[DFT (PBEsol)] wurtzite CdTe (P63mc): c33 = 69.60 GPa, c44 = 11.44 GPa, ν (Hill average) = 0.356, isotropic aggregate VP = 3.244 km/s, polycrystalline shear wave velocity = 1.532 km/s, θD from elastic constants = 157.8 K [experiment: CdTe (zinc blende, F-43m): Debye temperature 163 K (from elastic constants); CdTe (zincblende, F-43m): Poisson's ratio 0.41, longitudinal speed of sound 3.4 km/s (300 K), transverse speed of sound 1.7 km/s (300 K)]
[DFT (PBEsol)] tetragonal PbTiO3 (P4mm): c33 = 51.28 GPa, c44 = 55.56 GPa, ν (Hill average) = 0.261, isotropic aggregate VP = 4.213 km/s, polycrystalline shear wave velocity = 2.394 km/s, θD from elastic constants = 340.3 K [experiment: C33 66 GPa (tetragonal), C44 69 GPa (tetragonal), Poisson's ratio 0.2 (tetragonal perovskite), Debye temperature 337 K (polycrystal, calorimetric, specific heat)]
[r2SCAN meta-GGA] K2BaS2 (P-3m1): c33 = 37.20 GPa, c44 = 16.26 GPa, ν (Hill average) = 0.291, isotropic aggregate VP = 4.076 km/s, polycrystalline shear wave velocity = 2.214 km/s, θD from elastic constants = 229.9 K
[DFT-LDA] Zn2MgO3 (P3m1): c33 = 242.1 GPa, c44 = 37.04 GPa
[DFT-LDA] geikielite (magnesium titanium trioxide): c33 = 285.3 GPa, c44 = 88.07 GPa, ν (Hill average) = 0.283, isotropic aggregate VP = 8.817 km/s, polycrystalline shear wave velocity = 4.848 km/s, θD from elastic constants = 749.9 K [experiment: longitudinal speed of sound 8.38 km/s (ilmenite structure, polycrystal), transverse speed of sound 4.49 km/s (ilmenite structure, polycrystal), Debye temperature 687 K (from elastic constants, from the density and sound velocities measured by Liebermann)]
[r2SCAN+SOC] alpha-cristobalite silicon(IV) oxide (P41212): c33 = 46.82 GPa, c44 = 75.36 GPa [experiment: C33 42.4 GPa (Brillouin scattering), C44 67.2 GPa (Brillouin scattering)]
[DFT-LDA] 3R-tungsten(IV) sulfide: c33 = 66.35 GPa, c44 = 28.37 GPa, ν (Hill average) = 0.201
[DFT-LDA] boron monophosphide (BP) (R3m): c33 = 18.91 GPa, c44 = 8.56 GPa, ν (Hill average) = 0.210 [experiment: BP (F-43m): Poisson's ratio 0.15 (polycrystal, derived from nanoindentation modulus and X-ray bulk modulus)]
[PBE+D3(BJ)] Sc2Cl3Br3 (R3): c33 = 20.42 GPa, c44 = 4.41 GPa, ν (Hill average) = 0.259
[DFT-LDA] wurtzite aluminium antimonide (P63mc): c33 = 116.7 GPa, c44 = 23.95 GPa
[DFT (PBEsol)] Ge3Si (P-4m2): c33 = 126.7 GPa, c44 = 65.25 GPa, ν (Hill average) = 0.212, Vickers hardness HV from an empirical formula = 8.049 GPa, isotropic aggregate VP = 5.604 km/s, polycrystalline shear wave velocity = 3.388 km/s
[PBE+D3(BJ)] SnSSe (P-3m1): c33 = 30.35 GPa, c44 = 11.17 GPa
[LAK] Cd2STe (P-4m2): c33 = 49.19 GPa, c44 = 24.57 GPa, ν (Hill average) = 0.338, isotropic aggregate VP = 3.623 km/s, polycrystalline shear wave velocity = 1.791 km/s, θD from elastic constants = 189.1 K
[WC] magnesium tin nitride (MgSnN2) (R-3m): c33 = 321.8 GPa, c44 = 99.80 GPa, ν (Hill average) = 0.193, isotropic aggregate VP = 7.225 km/s, polycrystalline shear wave velocity = 4.455 km/s, θD from elastic constants = 647.3 K
[DFT (PBE)] SnLi2N2 (P-3m1): c33 = 180.5 GPa, c44 = 87.10 GPa, ν (Hill average) = 0.199, isotropic aggregate VP = 6.622 km/s, polycrystalline shear wave velocity = 4.060 km/s, θD from elastic constants = 613.4 K
[DFT (PBEsol)] Cu2Ag2SeTe (P4mm): c33 = 123.2 GPa, c44 = 7.06 GPa, ν (Hill average) = 0.428, isotropic aggregate VP = 3.487 km/s, polycrystalline shear wave velocity = 1.236 km/s, θD from elastic constants = 159.3 K